Calculated properties

DFT-r2SCAN predicts that a Nb-on-Ti substitution in TiN (12.5% Nb) has a mean density of states in a window of roughly ±0.4 eV centred on EF of 0.398 states/eV per atom. PBE+rVV10L gives monoclinic Sn₂SSe (space group P2₁/m, no. 11) a theoretical minimum direct band gap of 0.763 eV. PBEsol+D3 predicts that a neutral Ga self-interstitial in orthorhombic GaAl₆PAs₆ (space group Imm2, no. 44) (28-atom cell, from the pure elements) (remark: doubtful: it includes the strain energy of another functional's geometry) has a formation enthalpy of 2.4 eV. PET-OMat-S (machine-learned potential) predicts that an I-on-Se substitution (next to 3 W) in trigonal TaWS₂Se₂ (space group P3m1, no. 156) (1 in 8) (remark: doubtful: it includes the strain energy of another functional's geometry) has a substitutional energy of 1.6 eV. PET-MAD-S 1.6 (machine-learned potential) predicts that an orthorhombic Ga₄AlP₅(100) slab (space group Imm2, no. 44) (7.8 Å film) has a surface energy σ of 0.9 J m⁻². MEAM (force field) predicts that a monoclinic CoCu(100) slab (space group C2/m, no. 12) (16.4 Å film) has a surface energy σ of 1.4 J m⁻². In the lab, Ir2P (Fm-3m) shows a volume of 14.19 Å³/atom (diffraction). PET-OMAD-S (machine-learned potential) predicts that antifluorite Ir₂P has a volume per atom of 14 Å³/atom. DFT-r2SCAN gives a tetragonal NaMnP(100) slab (space group P4/nmm, no. 129) (7.4 Å film) (remark: doubtful: it includes the strain energy of another functional's geometry) a surface energy σ of 0.8 J m⁻².